DFT results

PBEsol run on barium mercury tin sulfide (BaHgSnS4) (space group Ama2), Bi-for-Sn substitution, 1 out of 4 (remark: doubtful: the moment doesn't fit the electron count, so bands are partly filled on this k-mesh) finished: computed largest eigenvalue gap in the neighborhood of the Fermi level = 1.087 eV, computed energy separation between the highest filled and lowest empty states = 0.000 eV [lab value: undoped BaHgSnS4 (Ama2): band gap 2.77 eV (powder)]